Calculated properties

vdW-DF-cx run on chalcopyrite CdSnAs2 in I-42d finished: longitudinal sound velocity = 3.86 km/s, speed of sound (shear) = 2.02 km/s, ΘD = 219 K [measured: transverse speed of sound 2.06 km/s, Debye temperature 234.4 K (T to 0 K)]
optB86b-vdW run on chalcopyrite CuGaSe₂ finished: longitudinal sound velocity = 4.33 km/s, speed of sound (shear) = 2.26 km/s, ΘD = 265 K [measured: Debye temperature 275 K (chalcopyrite)]
revPBE+D3 run on CdSb-type SbZn finished: longitudinal sound velocity = 3.88 km/s, speed of sound (shear) = 2.15 km/s, ΘD = 248 K [measured: longitudinal speed of sound 3.912 km/s (300 K, Hill average of the ultrasonic elastic constants of Balazyuk et al.), transverse speed of sound 2.206 km/s (polycrystal, 295 K, ultrasonic pulse-echo), Debye temperature 225 K (orthorhombic, 80 K)]
r2SCAN+D3 run on zinc blende AlP finished: longitudinal sound velocity = 8.26 km/s, speed of sound (shear) = 4.67 km/s, ΘD = 562 K [measured: Debye temperature 687 K (300 K)]
OFR2 run on AlCV₂ MAX phase finished: longitudinal sound velocity = 8.58 km/s, speed of sound (shear) = 5.23 km/s, ΘD = 755 K [measured: longitudinal speed of sound 7.989 km/s (polycrystal, ultrasonic speeds of sound), transverse speed of sound 4913 m/s (211 MAX phase), Debye temperature 658 K (polycrystal, calorimetric, low-temperature heat capacity)]
vdW-DF3-opt2 run on NiSi₃Y in Cmmm finished: longitudinal sound velocity = 7.15 km/s, speed of sound (shear) = 4.31 km/s, ΘD = 559 K [measured: Debye temperature 466 K (orthorhombic Cmmm, single crystal, calorimetric, thermal relaxation calorimetry)]
revPBE+D3 run on B4C in Cm finished: longitudinal sound velocity = 14.1 km/s, speed of sound (shear) = 8.85 km/s, ΘD = 1503 K [measured: B4C (R-3m): longitudinal speed of sound 13.42 km/s (ceramic, density 2.52 g/cm3), transverse speed of sound 8.84 km/s (ceramic, 298 K, ultrasonic), Debye temperature 1370 K (calorimetric)]
revPBE+D3 run on La₂O₆S in C2/c finished: longitudinal sound velocity = 5.40 km/s, speed of sound (shear) = 2.73 km/s, ΘD = 378 K [measured: Debye temperature 360 K (powder, calorimetric, common value for Y, La, Eu compounds, ±50 K)]